Calculated properties

Task: estimate the DFT (LDA) result for rhombohedral CoCu2Al [R-3m].
Answer: magnetic moment 0.37 μB per atom

Q: What does DFT-PBE give for wurtzite cuprous hydride?
A: The volume is 8.1 Å³ per atom.
As measured, it has a volume of 8.36 Å³/atom (diffraction).

Q: What does DFT-PBEsol give for Ti3Nb3Al2C4 [P3m1] (+0.5% biaxial strain in the (0001) plane)?
A: The lattice constant a is 3.091 Å, the lattice constant c is 18.58 Å, the density is 5.662 g/cm³, the mean distance to the nearest neighbour is 2.255 Å, the shortest distance from Nb to its first shell of neighbours is 2.138 Å and the longest distance from Nb to its first shell of neighbours is 2.145 Å.

Task: estimate the PET-OMAD-S (machine-learned potential) result for rhombohedral Nb2WMo2 [R-3m].
Answer: shear modulus (Hill average) 75.84 GPa, Young's modulus (Hill average) 204.0 GPa, elastic constant C11 316.8 GPa, elastic constant C12 165.4 GPa, elastic constant C13 178.5 GPa and elastic constant C33 297.3 GPa

Q: What does HSE06@PBE give for rhombohedral MgZnTe2 [R3m]?
A: The calculated band gap is 2.17 eV.

Q: What does PET-OMat-S+D3(BJ) (machine-learned potential) give for trigonal Sn2SSe3 [P3m1]?
A: The volume is 24.8 Å³ per atom.

Q: What does PET-MAD-S 1.6+D3(BJ) (machine-learned potential) give for rhombohedral BiSbSeTe2 [R3m]?
A: The volume is 31.7 Å³ per atom.

Q: What does DFT (r2SCAN) give for CsAlSiO4 [P63] (remark: doubtful)?
A: The hole mass (harmonic mean over directions) is 1.716 m_e.

Q: What does WC give for Pd [Fm-3m]?
A: The volume is 14.7 Å³ per atom.
Measurements on Pd (Fm-3m) find a volume of 14.75 Å³/atom (diffraction).

Task: estimate the r2SCAN+D3(BJ) result for trigonal TaW2MoS8 [P3m1] (+1.5% strain applied along the [1-100] axis).
Answer: volume 18.5 Å³ per atom

Task: estimate the DFT-PBE result for orthorhombic ditantalum pentoxide (Ta2O5) [Cmmm] (+2% (100) biaxial strain, out-of-plane dimension fixed).
Answer: calculated smallest direct gap 2.731 eV
Experimentally, unstrained Ta2O5 (Amm2) has a band gap of 4.0 eV (powder, diffuse reflectance).

Task: estimate the PET-OMat-S (machine-learned potential) result for monoclinic Nb5C2N3 [C2/m].
Answer: lowest optical phonon at the zone centre (negative if imaginary) -73.78 cm⁻¹